Simulation summary

PBEsol run on Mo1 N1 W1 (I-4m2), (100) slab, 8.5-Å-thick slab finished: electronic DOS in a window of about ±0.2 eV centered on the Fermi energy = 0.550 states/eV per atom
spline MEAM (force field) run on α-Ta, (110) slab, 9.3-Å-thick slab finished: surface energy σ = 2.74 J/m^2 [measured: Ta (Im-3m): mean surface energy 2.5 J/m² (solid at melting point)]
PBEsol run on ordered Ta0.75Nb0.25 (Fm-3m), neutral Ta_Nb, 32-site supercell finished: average nearest-neighbor outward relaxation at the defect site = 0.008 angstrom, largest displacement of a host atom = 0.016 angstrom
PBE run on O8 Ti1 V3 (Cmmm), Cl_O (site 1 of 3), 1-in-16 replacement finished: energy of substitution = 2.27 eV
RPBE run on ordered W0.5Mo0.5 (Cmme) finished: electronic DOS in a window of about ±0.4 eV centered on the Fermi energy = 0.534 states/eV per atom
HSE06@PBE run on monoclinic ZrO2 (P21/c), neutral Zr_i, 24-site supercell finished: calculated largest gap near E_F = 3.637 eV, calculated gap between the highest occupied and lowest unoccupied levels = 1.051 eV [measured: undoped ZrO2 (P21/c): band gap 5.5 eV]
GFN1-xTB (tight binding) run on SnSi7 (Pmm2) finished: volume = 22.9 Å^3/atom
PBEsol run on MnP-type PdSi (Pnma), (010) surface, 5.2 Å film finished: electronic DOS in a window of about ±0.2 eV centered on the Fermi energy = 0.385 states/eV per atom